Simulation summary

Lu2NbVO8 [I-4] was studied in PBEsol, where its highest Γ-point phonon frequency of the simulation cell equals 803.8 cm^-1.
Within MACE-MPA-0 (machine-learned potential), tetragonal CoFe$_{2}$Ge [P4/mmm] is found to have a highest Γ-point phonon frequency of the simulation cell of 271.6 cm^-1.
trigonal ZrHf$_{2}$S$_{6}$ [P-31m] was studied in rev-vdW-DF2, where its highest Γ-point phonon frequency of the simulation cell equals 324.2 cm^-1 and its mixing enthalpy with respect to P-3m1 HfS$_{2}$ and P-3m1 ZrS$_{2}$ equals 0.568 meV/atom.
triclinic GaAg$_{2}$BSeS$_{3}$ [P1] was studied in r2SCAN, where its highest Γ-point phonon frequency of the simulation cell equals 616.8 cm^-1 and its mixing enthalpy with respect to I-4 Ag$_{2}$GaBS$_{4}$ and I-4 Ag$_{2}$GaBSe$_{4}$ equals 1.267 meV/atom.
Within r2SCAN+D3(BJ), orthorhombic Ga$_{3}$Al$_{2}$N$_{3}$O$_{3}$ [Pmm2] is found to have a highest Γ-point phonon frequency of the simulation cell of 883.8 cm^-1 and a mixing enthalpy with respect to Pmm2 Al$_{5}$N$_{3}$O$_{3}$ and Pmm2 Ga$_{5}$N$_{3}$O$_{3}$ of 24.52 meV/atom.
Within HSE06, B2Al2NAs3 [C2] is found to have a highest Γ-point phonon frequency of the simulation cell of 826.0 cm^-1.
Within HSE06, La2Bi2O4SeS [Pm] is found to have a highest Γ-point phonon frequency of the simulation cell of 448.9 cm^-1 and a mixing enthalpy with respect to P21/m LaBiO$_{2}$Se and P21/m LaBiO$_{2}$S of 3.035 meV/atom.
Within PET-MAD-S 1.6 (machine-learned potential), monoclinic ordered Ga$_{0.25}$In$_{0.75}$As [P2/m] is found to have a highest Γ-point phonon frequency of the simulation cell of 192.8 cm^-1.
Within r2SCAN, tetragonal ordered LiMg$_{0.5}$Cd$_{0.5}$Sb [P-4m2] is found to have a highest Γ-point phonon frequency of the simulation cell of 323.4 cm^-1.
Sr2Hf2ZrO8 [C2/m] was studied in HSE06, where its highest Γ-point phonon frequency of the simulation cell equals 659.9 cm^-1 and its mixing enthalpy with respect to C2/m Sr$_{2}$Hf$_{3}$O$_{8}$ and C2/m Sr$_{2}$Zr$_{3}$O$_{8}$ equals 2.139 meV/atom.
cubic Pb$_{3}$HgSe$_{4}$ [P-43m] was studied in r2SCAN, where its highest Γ-point phonon frequency of the simulation cell equals 151.4 cm^-1.
Within PET-OMat-S (machine-learned potential), monoclinic ordered In$_{0.5}$Ga$_{0.5}$As [Cm] is found to have a highest Γ-point phonon frequency of the simulation cell of 241.2 cm^-1 and a mixing enthalpy with respect to P63mc InAs and P63mc GaAs of 7.833 meV/atom.
monoclinic LuB [P2$_{1}$/m] was studied in PET-OMAD-S (machine-learned potential), where its highest Γ-point phonon frequency of the simulation cell equals 963.1 cm^-1.
As measured, CrCuO2 (R-3m) has an ordered moment of 2.8 μB (for Cr, give or take 0.2, the largest moment of an elliptical helix, at 5 K, by neutron diffraction, on a single crystal). Within PBEsol, orthorhombic CrCuO$_{2}$ [Cmcm] (+1.5% [100] uniaxial strain) is found to have a highest Γ-point phonon frequency of the simulation cell of 719.0 cm^-1, a largest local spin magnetic moment μ$_{spin}$ of 2.403 μ_B, a strain energy of 1.502 meV/atom and a σ (uniaxial, tension positive) of 3.058 GPa.
Within HSE06+D3, HfRuBr6 [P-31m] is found to have a highest Γ-point phonon frequency of the simulation cell of 256.3 cm^-1.
Within r2SCAN, tetragonal Ba$_{2}$H$_{2}$AtCl [P4mm] is found to have a highest Γ-point phonon frequency of the simulation cell of 985.9 cm^-1.
Within r2SCAN, trigonal KFr$_{2}$Br$_{3}$ [P-3m1] is found to have a highest Γ-point phonon frequency of the simulation cell of 121.9 cm^-1.
Within HSE06, AuCrS2 [R-3m] (-1% biaxial strain in the (10-10) plane) is found to have a highest Γ-point phonon frequency of the simulation cell of 449.4 cm^-1, a largest local spin magnetic moment μ$_{spin}$ of 2.953 μ_B, a strain energy of 2.818 meV/atom and an average in-plane normal stress (+ tensile, − compressive) of -2.349 GPa.
Within CAM-B3LYP, monoclinic ordered CsNa$_{1.5}$Li$_{0.5}$As$_{0.5}$P$_{0.5}$ [Pm] is found to have a highest Γ-point phonon frequency of the simulation cell of 311.5 cm^-1 and a mixing enthalpy with respect to Pm Cs$_{2}$Na$_{3}$LiAs$_{2}$ and Pm Cs$_{2}$Na$_{3}$LiP$_{2}$ of 2.740 meV/atom.
Within HSE06, monoclinic ordered SrCaMgSbAs$_{0.5}$P$_{0.5}$ [Cm] is found to have a highest Γ-point phonon frequency of the simulation cell of 294.5 cm^-1 and a mixing enthalpy with respect to Cm Sr$_{2}$Ca$_{2}$Mg$_{2}$AsP$_{3}$ and Cm Sr$_{2}$Ca$_{2}$Mg$_{2}$Sb$_{3}$As of 21.45 meV/atom.
monoclinic CoAuAg$_{2}$O$_{4}$ [Pm] (constrained to the Na$_{2}$AuCoO$_{4}$ lattice) was studied in PBEsol, where its highest Γ-point phonon frequency of the simulation cell equals 601.7 cm^-1 and its largest local spin magnetic moment μ$_{spin}$ equals 1.408 μ_B.
triclinic FeInF$_{6}$ [P-1] (under uniaxial strain of -1.5% in the [11-20] direction, other dimensions fixed) was studied in PBEsol, where its highest Γ-point phonon frequency of the simulation cell equals 592.2 cm^-1, its largest local spin magnetic moment μ$_{spin}$ equals 4.037 μ_B, its strain energy equals 0.449 meV/atom and its σ (uniaxial, tension positive) equals -0.708 GPa.
Within PBEsol, monoclinic GdSiO [C2/m] (+2% [11-20] uniaxial strain) is found to have a highest Γ-point phonon frequency of the simulation cell of 481.6 cm^-1, a largest local spin magnetic moment μ$_{spin}$ of 6.801 μ_B, a strain energy of 3.427 meV/atom and a σ (uniaxial, tension positive) of 3.155 GPa.
Within HSE06, monoclinic ordered In$_{0.2}$Ga$_{0.8}$P$_{0.8}$Sb$_{0.2}$ [Cm] is found to have a highest Γ-point phonon frequency of the simulation cell of 375.0 cm^-1 and a mixing enthalpy with respect to Cm In$_{5}$P$_{4}$Sb and Cm Ga$_{5}$P$_{4}$Sb of 6.889 meV/atom.
eta-Mn3N2 [I4/mmm] (-2.4% uniaxial strain along [001]) was studied in PET-OMat-S (machine-learned potential), where its highest Γ-point phonon frequency of the simulation cell equals 588.6 cm^-1.
monoclinic AuAgSe [P2$_{1}$/m] was studied in HSE06, where its highest Γ-point phonon frequency of the simulation cell equals 230.4 cm^-1.
tetragonal V$_{2}$ScLuO$_{8}$ [I-4] was studied in r2SCAN, where its highest Γ-point phonon frequency of the simulation cell equals 839.8 cm^-1 and its mixing enthalpy with respect to I41/a LuVO$_{4}$ and I41/a ScVO$_{4}$ equals 5.958 meV/atom.
trigonal Ba$_{2}$RaSe$_{3}$ [P-3m1] was studied in HSE06, where its highest Γ-point phonon frequency of the simulation cell equals 153.3 cm^-1.
Within vdW-DF2, Mg2HgZnTeS3 [Cm] is found to have a highest Γ-point phonon frequency of the simulation cell of 313.2 cm^-1 and a mixing enthalpy with respect to I-42m Mg$_{2}$HgZnS$_{4}$ and I-42m Mg$_{2}$HgZnTe$_{4}$ of 26.12 meV/atom.
monoclinic BiMgAsO$_{4}$ [Cm] was studied in MACE-MPA-0 (machine-learned potential), where its highest Γ-point phonon frequency of the simulation cell equals 649.5 cm^-1.
Within HSE06, antiperovskite MgNi$_{3}$C is found to have a highest Γ-point phonon frequency of the simulation cell of 691.0 cm^-1.
Within HSE06, triclinic PbMnF$_{6}$ [P-1] (constrained to the MnSnF$_{6}$ lattice) is found to have a highest Γ-point phonon frequency of the simulation cell of 617.9 cm^-1 and a largest local spin magnetic moment μ$_{spin}$ of 2.664 μ_B.